Calculated properties

According to DFT (PBEsol), LaFeF6 in Fm-3m (-1.6% biaxial strain in the (110) plane) has a frequency of the lowest Γ-point optical mode (negative values denote imaginary frequencies) of -55.00 cm-1.

At the SevenNet-0 (machine-learned potential) level, Ta3Pd2 in I4/mmm (+1% equibiaxial strain in (001)) shows a frequency of the lowest Γ-point optical mode (negative values denote imaginary frequencies) of 75.64 cm-1.

According to DFT (r2SCAN), InAl2As3 in Imm2 (-1.2% equibiaxial strain in (001)) has a longest center-to-vertex distance in the As coordination polyhedron of 2.634 angstrom and a relative change in the (001) interplanar spacing of 1.182 %.

At the PET-MAD-S 1.6 (machine-learned potential) level, SrRu2O6 in P-31m (+1.6% equibiaxial strain in (10-10)) (remark: without LO-TO splitting) shows a highest phonon wavenumber at q = 0 (without LO–TO splitting) of 643 cm-1. As measured, unstrained SrRu2O6 (layered hexagonal, Ru honeycomb, P-31m) has a highest zone-centre phonon of 632.5 cm⁻¹ (powder, 300 K, polarized Raman).

At the r2SCAN+D3(BJ) level, Cu4As in I4/m (uniaxial [110] strain of +2.4%) shows an average volume per atom of 12.3 Å³/atom.

According to PET-MAD-S 1.6 (machine-learned potential), AcSBr in P4/nmm (uniaxial [001] strain of -2.4%) has an average volume per atom of 31.0 Å³/atom.

At the DFT (PBEsol) level, Ga3PAsSb in Imm2 (remark: doubtful: the gap is so narrow that the bands may be inverted) shows a conduction-band effective mass of 0.03 m_e.

At the r2SCAN0 level, RbBe4As3 in P4/mmm shows a calculated lowest direct band-gap energy E_dir of 2.409 eV.

According to PET-OMat-S (machine-learned potential), Hf2Ta2C3N in Pmmm has a frequency of the lowest Γ-point optical mode (negative values denote imaginary frequencies) of 110.9 cm-1.

At the PET-OMat-S (machine-learned potential) level, NiRhPt4Al6 in I4/mmm shows a C44 of 76.38 GPa, a Poisson's ratio νH in the Hill approximation of 0.374, an aggregate compressional wave velocity VP of 4.231 km/s, an isotropic aggregate VS of 1.895 km/s and a Debye temperature derived from elastic moduli of 262.1 K.

At the GW (G0W0@r2SCAN) level, Ag2HgCl2Br2 in C2 shows a calculated band gap of 2.95 eV.

At the hybrid DFT (HSE06) level, Ti7AlN2 in Fm-3m (remark: doubtful: it includes the strain energy of another functional's geometry) shows a formation enthalpy of -0.91 eV atom⁻¹.

At the hybrid DFT (HSE06) level, Sr2MnO3 in Immm shows an average volume per atom of 14.8 Å³/atom.

At the HSEsol level, MgScNO in P4/mmm (external pressure of 10 GPa) shows an average volume per atom of 9.9 Å³/atom.

At the DFT (r2SCAN) level, CsNdS2 in P63/mmc (external pressure of 1 GPa) shows a largest on-site spin moment of 3.006 Bohr magnetons.

At the SevenNet-l3i5+D3(BJ) (machine-learned potential) level, BaTiTa2O8 in C2/m shows a compression modulus of 38 GPa.

At the DFT (r2SCAN) level, InAl4N2Sb3 in R3m (remark: doubtful) shows an average DOS within approximately ±0.2 eV of the Fermi level of 0.158 states/eV per atom.

At the hybrid DFT (HSE06) level, MgZnSe2 in P-4m2 (at 6 GPa) shows a calculated lowest direct band-gap energy E_dir of 3.273 eV.

At the DFT (r2SCAN) level, La3Se2SF3 in R32 shows an average volume per atom of 20.9 Å³/atom.

At the HISS level, LaCuOTe in P4/nmm shows a calculated lowest direct band-gap energy E_dir of 2.674 eV. Experiment gives LaCuOTe (P4/nmm) a band gap of 2.31 eV (293 K, optical absorption edge).

According to DFT (PBEsol), MgO2 (magnesium peroxide) in Pa-3 (-4.5% equibiaxial strain in (001)) has a calculated lowest direct band-gap energy E_dir of 4.139 eV. Experiment gives MgO2 (Pa-3) an optical gap of 4.41 eV (nanostructure, UV-Vis absorption).

According to DFT (r2SCAN), Ti7Ir in Pm-3 has a calculated band gap of 0.00 eV.

At the DFT (r2SCAN) level, ZnHgAl in P4/nmm shows a unit-cell edge length a of 4.088 angstrom, a length of lattice vector c of 6.691 angstrom, a crystal density of 8.702 g/cc, a mean nearest-neighbour distance of 2.644 angstrom and a mean Hg–neighbor distance (13 nearest neighbors) of 3.151 angstrom.

According to DFT (PBEsol), CsPdBr3 in C2/m (remark: without LO-TO splitting) has a highest phonon wavenumber at q = 0 (without LO–TO splitting) of 267 cm-1.

At the DFT (PBEsol) level, LaCdSi in P63/mmc shows a compression modulus of 74 GPa.

According to DFT (PBEsol), Sr2AlO3H in I4mm (+1.5% equibiaxial strain in (110)) has a frequency of the lowest Γ-point optical mode (negative values denote imaginary frequencies) of 119.1 cm-1, an average electronic part of the relative permittivity of 3.872 and a mean long-wavelength refractive index of 1.968.

According to DFT (PBEsol), CaYSe2 in P4/mmm has a Debye temperature derived from elastic moduli of 337.0 K.

According to DFT (r2SCAN), defect chalcopyrite cobalt thiogallate has a largest on-site spin moment of 2.403 Bohr magnetons.

At the r2SCAN+rVV10 level, InAlSb2 in P3m1 (-2.25% biaxial strain in the (0001) plane) shows a calculated lowest direct band-gap energy E_dir of 0.864 eV.

At the r2SCAN+rVV10 level, Rb2MnI4 in I4/mmm shows a total magnetic moment per atom of 0.00 μB per atom.

At the r2SCAN+D3(BJ)-ATM level, KYS2 in R-3m (+1% equibiaxial strain in (11-20)) shows an average volume per atom of 25.9 Å³/atom. Measurements on unstrained KYS2 (R-3m) find a volume of 25.54 Å³/atom (293 K, diffraction).

At the r2SCAN+D3(BJ)-ATM level, HfS2 (hafnium disulfide) in R-3m shows a calculated band gap of 1.32 eV. When HfS2 (P-3m1) is measured, the band gap is 1.96 eV (indirect).